First-principles data

Crystal; Symmetry; experiment; Functional; Remark; Energy of formation [eV/atom]
rhombohedral Ti2SnN; R-3m, No. 166; -; rSCAN; doubtful: it includes the strain energy of another functional's geometry; -1.2
rhombohedral BeZn4S4Te; R3m, No. 160; -; r2SCAN+rVV10; -; -0.9
orthorhombic La2ScSn2; Immm, No. 71; -; DFT-r2SCAN; -; -0.8
CuAu-ordered CuInS2; P-4m2; CuInS2 (I-42d): formation enthalpy = -222 kJ/mol (give or take 0.034, from 902 to 1,110 K, by Knudsen-cell mass spectrometry); AM05; doubtful: it includes the strain energy of another functional's geometry; -0.4
monoclinic CuRuCo4Ni4; P2/m, No. 10; -; DFT-HSE06; doubtful: the cell isn't fully relaxed; 0.0
monoclinic KNa2Sc3Se6; Cm, No. 8; -; AM05; -; -1.5
cubic Ba2TiSnO6; Fm-3m, No. 225; -; DFT-PBEsol; -; -2.8
cubic NaAu3TiTe4; P-43m, No. 215; -; AM05+SOC; doubtful: it includes the strain energy of another functional's geometry; -0.4
trigonal VTaNbC3; P-3m1, No. 164; -; DFT-r2SCAN; -; -0.6
trigonal Hf2TiS2Se4; P-3m1, No. 164; -; rVV10; -; -1.3
orthorhombic Mg2Cd3ZnS6; C222, No. 21; -; DFT (LDA); doubtful: it includes the strain energy of another functional's geometry; -1.0
trigonal SrMgAg2Zn2; P-3m1, No. 164; -; DFT-HSE06; -; -0.2
tetragonal In5AsSb4; I-4, No. 82; -; PBEsol+D3(BJ); -; 0.0
rhombohedral BaCaTe2; R-3m, No. 166; -; DFT-PBEsol; -; -1.7
tetragonal bismuth oxytelluride; I4/mmm, No. 139; -; DFT-PBEsol; -; -0.9
orthorhombic CdMg2S2Se; Imm2, No. 44; -; DFT-r2SCAN; -; -1.3
cubic potassium hexafluorotantalate; Fm-3m, No. 225; -; DFT (LDA); doubtful: it includes the strain energy of another functional's geometry; -3.4
In2Al2P3Sb; R3m; -; r2SCAN+rVV10; doubtful: it includes the strain energy of another functional's geometry; -0.4
tetragonal Cs2SnCl4IBr; I4mm, No. 107; -; TM; -; -1.6
trigonal Na2KAt3; P-3m1, No. 164; -; r2SCAN+SOC; -; -1.2
trigonal CsIrSe2; P-3m1, No. 164; -; r2SCAN+D3(BJ)-ATM; -; -0.7
trigonal Zr2S2SeTe; P3m1, No. 156; -; r2SCAN+D3(BJ); -; -1.6
orthorhombic SrPtSb2; Cmmm, No. 65; -; optB88-vdW; -; -0.8
AuScTe2; I-42d; -; SOGGA; -; -0.5
In2B2AsBi3; C2; -; DFT-PBEsol; -; 0.4
tetragonal Cu2IrZn; P4/mmm, No. 123; -; optB88-vdW; doubtful: it includes the strain energy of another functional's geometry; -0.1
monoclinic KLiPdO2; C2/m, No. 12; -; MACE-MPA-0 (machine-learned potential); -; -1.2
monoclinic BiSO3F; P2_1/m, No. 11; -; SevenNet-0 (machine-learned potential); -; -1.6
monoclinic InAl3AsPSb2; Cm, No. 8; -; DFT (LDA); -; -0.3
tetragonal SrMg2Bi2; I4/mmm, No. 139; -; DFT-HSE06; -; -0.6
rhombohedral ScKSe2; R3m, No. 160; -; DFT-r2SCAN; -; -1.8
tetragonal Cd2GeSiN4; I-4, No. 82; -; PET-OMat-S (machine-learned potential); -; -0.3